Calculated properties

Measurements on unstrained Ba3SrNb2O9 (P63/mmc) find a volume of 16.33 Å³/atom (diffraction). With PET-OMat-S (machine-learned potential), we obtain for Ba3SrNb2O9 (P63/mmc) (+1.5% uniaxial strain along [1-100]) a cell volume per atom of 17.4 Å^3/atom. Calculations on AuCl (#138) with vdW-DF-C09 yield a cell volume per atom of 23.5 Å^3/atom. With PBE+D3(BJ), we obtain for WTaSe₂Te₂ (#156) (-0.75% biaxial strain in the (0001) plane) a cell volume per atom of 22.3 Å^3/atom. With DFT-PBE, we obtain for Mn₃Pr₄Ge₁₆ (#123) a cell volume per atom of 19.4 Å^3/atom. Calculations on GeSi₉ (#160) (+1.6% uniaxial strain along [0001]) with Tersoff (force field) yield a cell volume per atom of 20.5 Å^3/atom. Calculations on VSiC₂ (#186) (-2.25% uniaxial strain along [1-100]) with MACE-MPA-0 (machine-learned potential) yield a cell volume per atom of 11.0 Å^3/atom. Calculations on Zn₂CdMgSe₄ (#8) with DFT-PBEsol yield a cell volume per atom of 24.8 Å^3/atom. With rev-vdW-DF2, we obtain for SnGe₃Se₃Te (#6) a cell volume per atom of 25.8 Å^3/atom. With PET-MAD-S 1.6 (machine-learned potential), we obtain for SnBaCs₂I₆ (#83) (+1% biaxial strain in the (001) plane) a cell volume per atom of 52.6 Å^3/atom. With MACE-MPA-0 (machine-learned potential), we obtain for GaInAs₂ (#156) a cell volume per atom of 26.8 Å^3/atom. With DFT-PBEsol, we obtain for GaIn₂Sb₃ (#156) a cell volume per atom of 32.6 Å^3/atom. Experimentally, unstrained Ta3Sn (Pm-3n) has a volume of 18.36 Å³/atom (diffraction). With DFT-PBEsol, we obtain for Ta3Sn (Pm-3n) (-1.2% biaxial strain in the (001) plane) a cell volume per atom of 18.0 Å^3/atom.